{"formula": "zinc metastannate", "sg": "C2/m", "case": "biaxially strained by -0.8% in the (100) plane", "xc": "rigid-ion Morse (force field)", "average volume per atom [A^3/atom]": 12.0}
{"formula": "PbSn3O4", "sg": "Cm", "xc": "LDA", "average volume per atom [A^3/atom]": 17.0}
{"formula": "Re2MoO9", "sg": "P4/mmm", "case": "biaxially strained by +3% in the (110) plane", "xc": "LDA", "average volume per atom [A^3/atom]": 13.7}
{"formula": "TaNbCN", "sg": "Pmm2", "xc": "PET-OMat-S (machine-learned potential)", "average volume per atom [A^3/atom]": 11.3}
{"formula": "MgMnF4", "sg": "Cmmm", "case": "+2% uniaxial strain along [010]", "xc": "PET-OMat-S (machine-learned potential)", "average volume per atom [A^3/atom]": 12.8}
{"formula": "ferroelectric LiNbO3", "sg": "R3c", "case": "-0.5% biaxial strain in the (10-10) plane", "xc": "PET-OMat-S (machine-learned potential)", "average volume per atom [A^3/atom]": 11.0, "experimental value": "unstrained LiNbO3 (R3c): volume = 10.55 Å³/atom (diffraction)"}
{"formula": "SnO2", "sg": "Fddd", "xc": "PBEsol", "average volume per atom [A^3/atom]": 22.7, "experimental value": "SnO2 (P42/mnm): volume = 11.91 Å³/atom (diffraction)"}
{"formula": "ScSbSe2Te", "sg": "R3m", "xc": "PBE+D3(BJ)", "average volume per atom [A^3/atom]": 26.2}